Calculated properties

Task: estimate the RPBE result for La1 O6 Sc2 Y1 (No. 164) (under biaxial strain of +3% in the (10-10) plane).
Answer: calculated lowest direct bandgap 3.255 eV

Task: estimate the vdW-DF result for ScPb2NbO6 (Amm2).
Answer: calculated lowest direct bandgap 2.769 eV
Measurements on ScPb2NbO6 (alloy, Pm-3m) find a band gap of 3.2 eV (optical absorption edge).

Task: estimate the HSE06@PBE result for wurtzite GaN (P63mc) (+1% uniaxial strain along [0001]).
Answer: calculated lowest direct bandgap 3.110 eV
Experiment gives unstrained GaN (wurtzite, P63mc) a band gap of 3.39 eV (298 K).

Q: What does HSE06@PBE give for Al5 B1 N5 P1 (No. 156)?
A: The calculated lowest direct bandgap is 2.456 eV.

Task: estimate the HSEsol result for Al2 P1 Sb1 (No. 160).
Answer: calculated lowest direct bandgap 0.966 eV

Task: estimate the LDA result for Ga4AlPAs4 (Cm) (+2.25% biaxial strain in the (001) plane).
Answer: calculated lowest direct bandgap 0.514 eV

Task: estimate the r2SCAN result for N6 Sc5 Y1 (No. 164).
Answer: calculated lowest direct bandgap 1.068 eV

Task: estimate the TPSS result for rock-salt ytterbium monoselenide (remark: 4f levels left out).
Answer: calculated lowest direct bandgap 2.813 eV

Q: What does GW (G0W0 from PBE) give for wurtzite beryllium oxide (No. 186) (under biaxial strain of +2.4% in the (0001) plane)?
A: The calculated lowest direct bandgap is 9.606 eV.
Experiment gives unstrained BeO (wurtzite, P63mc) a band gap of 10.6 eV.

Task: estimate the HSE06@PBE result for 2H-molybdenum ditelluride (under biaxial strain of +2% in the (0001) plane).
Answer: calculated lowest direct bandgap 1.326 eV
In experiments on MoTe2 (P63/mmc), the smallest direct gap is 1.06 eV (roughly, as the A exciton's energy, at an unstated temperature, by spectroscopic ellipsometry, on exfoliated multilayer flakes).

Q: What does r2SCAN give for Al2 B1 Ga1 N4 (No. 156)?
A: The calculated lowest direct bandgap is 3.691 eV.

Task: estimate the HSE06@PBE result for Cd1 Te2 Zn1 (No. 156) (-1% [11-20] uniaxial strain).
Answer: calculated lowest direct bandgap 1.323 eV